Calculated properties

| formula | space group | case | method | result | lab value |
|---|---|---|---|---|---|
| Er2SnS5 | Imm2 | - | DFT (r2SCAN) | incompressibility 46 GPa | - |
| Hf2TiPt3Zn3 | Pnma | - | Meep, on r2SCAN | contrast of the reticle's dense line/space pattern 94.0 %; mask's best-focus shift between two pitches 7.8 nm | - |
| MgAl₂SnSb₄ | No. 82 | temperature: 300 | r2SCAN+rVV10 | lattice thermal conductivity κL in the c direction at 300 K from the phonon BTE with the r2SCAN functional 13.01 W/mK | - |
| Pb2P3O10 | Cm | - | r2SCAN+rVV10 | maximum plasma frequency 1.94 eV; ωp,max/ωp,mid 1.5 | - |
| Ag₂ZnGeTe₄ | No. 82 | - | HSE06+D3 | enthalpy of formation -0.18 eV atom⁻¹ | - |
| ZnBe₄Se₅ | No. 160 | temperature: 300 | r2SCAN+rVV10 | lattice thermal conductivity κL in the c direction at 300 K from the phonon BTE with the r2SCAN functional 16.69 W/mK | - |
| Fe₂BiO | No. 141 | - | DFT (r2SCAN) | largest local moment 2.88 μ_B; volume magnetization μ0M 0.00 T; abs(P(EF)) 0.00 %; FM stabilisation energy against the most favourable competing order -88 meV per magnetic atom | - |
| 1T-SiTe₂ | No. 164 | - | HSE06, intrinsic part, bands filled at 300 K | spin-Hall conductivity (SHC) at the HSE06 level 71 ħ/e S/cm; HSE06 spin Hall conductivity with spin polarization parallel to the spin current 52 ħ/e S/cm | - |
| TaP | No. 187 | - | r2SCAN, harmonic | frequency of the lowest-lying optic mode at the Brillouin-zone centre (r²SCAN, imaginary taken as negative) 325 cm-1; r2SCAN frequency of the highest-lying Γ phonon before the LO-TO correction 367 cm-1; lowest r2SCAN vibrational frequency among modes that double the unit cell (negative for an imaginary mode) 108 cm-1; r2SCAN most negative phonon frequency (0 if no imaginary modes) 0 cm-1; maximum phonon frequency (r2SCAN) 410 cm-1; centre of gravity of the r²SCAN vibrational density of states 257 cm-1 | TaP (non-centrosymmetric body-centred tetragonal (NbAs type), I41md): highest zone-centre phonon = 410.9 cm⁻¹ (single crystal, 300 K, polarized micro-Raman) |
| ordered Tl₂Hg₀.₅Zn₂.₅Te₄ | No. 5 | temperature: 300 | DFT (r2SCAN) | lattice thermal conductivity along the most conductive direction at 300 K (BTE, r2SCAN) 0.43 W/mK; direction-averaged phonon thermal conductivity of the isotopically pure crystal at 300 K from the Boltzmann transport equation with r2SCAN 0.36 W/mK; relative weight of four-phonon processes in the scattering of heat-conducting phonons at 300 K (r2SCAN Boltzmann transport) 21.4 %; Λ at κ_cum/κL = 0.5 (r2SCAN phonon BTE, 300 K) 29.8 nm; lattice thermal conductivity κa at 300 K from r2SCAN BTE calculations 0.33 W/mK; κph(300 K) parallel to b from the Peierls–Boltzmann equation at the r²SCAN level 0.32 W/mK | - |
| ScTe₂ | No. 164 | - | DFT (r2SCAN) | volume per atom 31.3 Å^3/atom | - |
| Bi₂NiO₄ | No. 130 | (102) facet, nonmagnetic calculation | r2SCAN+U | E_surf 0.68 J/m^2 | - |
| W2OsN | P-6m2 | - | DFT (r2SCAN) | enthalpy of formation -0.29 eV atom⁻¹ | - |
| CrNbVO₆ | No. 149 | - | r2SCANh | calculated electronic band gap 1.93 eV | - |
| W₃Ni₃B₂ | No. 189 | - | DFT (r2SCAN) | D_calc 13.89 g/cm³; E_hull (compound itself excluded from the hull) 153 meV atom⁻¹; cohesive energy 6.43 eV atom⁻¹; DOS(EF) 0.18 per eV per atom | - |
| YCu₂Ge₂ | No. 139 | - | DFT (r2SCAN) | incompressibility 111 GPa | - |
| BiGa₂Ge₄SbTe₁₂ | No. 1 | temperature: 600, bands: hse06, carriers: holes, doping: 19 | strained cells' stresses (r2SCAN+rVV10) | longitudinal modulus used as AMSET input 47 GPa | - |
| Ca₂Hf₂ON₃ | No. 166 | - | DFT (r2SCAN) | polarization contrast in reflectance at 633 nm 0 points; average interband ε2 from 800 to 2500 nm 4.2; mean absorption cross section per unit volume of a small sphere in water at wavelengths from 700 to 1350 nm 33.1 μm² per μm³; mean absorption cross section per unit volume of a small sphere in water at wavelengths from 400 to 700 nm 6.2 μm² per μm³ | - |
| AlSiCN | No. 160 | - | hybrid DFT (HSE06) | enthalpy of formation -0.84 eV atom⁻¹ | - |
| VWCl₆ | No. 162 | - | r2SCAN+U+rVV10 | volume per atom 24.6 Å^3/atom | - |
| Sc₃BSb | No. 221 | - | DFT (r2SCAN) | shear modulus 73 GPa; elastic modulus (E) 171 GPa | - |
| Rb₂WO₃(TeO₃) | No. 198 | (110) facet | DFT (r2SCAN) | ionization energy 6.20 eV | - |
| Li5Cu3Hf2Ti2O12 | C2 | - | DFT (r2SCAN) | enthalpy of formation -2.58 eV atom⁻¹ | - |
| ScTiRu₂ | No. 225 | (111) facet | DFT (PBEsol) | E_surf 2.64 J/m^2 | - |
| ScNiAs | No. 216 | (210) facet, nonmagnetic calculation | DFT (r2SCAN) | E_surf 1.75 J/m^2 | - |
| NaGeTe₂ | No. 10 | - | DFT (r2SCAN) | volume per atom 33.0 Å^3/atom | - |
| Na5Nd4Ge4O16F | I-4 | - | DFT (r2SCAN) | fully quasi-harmonic mean linear thermal expansivity at T = 300 K computed with r2SCAN 14.1 10⁻⁶/K; absolute ratio of negative- to positive-Grüneisen mode contributions to thermal expansion at 300 K, calculated with r²SCAN 0.00 %; absolute difference between the r2SCAN mean linear thermal expansion coefficient at 300 K and 17 × 10⁻⁶/K 3.9 10⁻⁶/K | - |
| Rb₄Pd | No. 59 | - | r2SCAN+rVV10 | D_calc 2.24 g/cm³; E_hull (compound itself excluded from the hull) 70 meV atom⁻¹; cohesive energy 1.48 eV atom⁻¹; DOS(EF) 0.59 per eV per atom | - |
| CaSn₂S₄ | No. 65 | - | r2SCAN+rVV10 | average interband ε2 from 800 to 2500 nm 1.6; mean absorption cross section per unit volume of a small sphere in water at wavelengths from 700 to 1350 nm 14.4 μm² per μm³; mean absorption cross section per unit volume of a small sphere in water at wavelengths from 400 to 700 nm 12.3 μm² per μm³ | - |
| Pb₂GeTa₄O₁₃ | No. 4 | (110) facet | DFT (r2SCAN) | E_surf 1.01 J/m^2 | - |
| NbS₂ | No. 12 | - | rev-vdW-DF2 | net magnetic moment μ 0.00 μB per atom | - |
| Ti3Ta | Fm-3m | - | r2SCAN+rVV10 | largest local moment 0.97 μ_B; volume magnetization μ0M 0.23 T; abs(P(EF)) 14 % | - |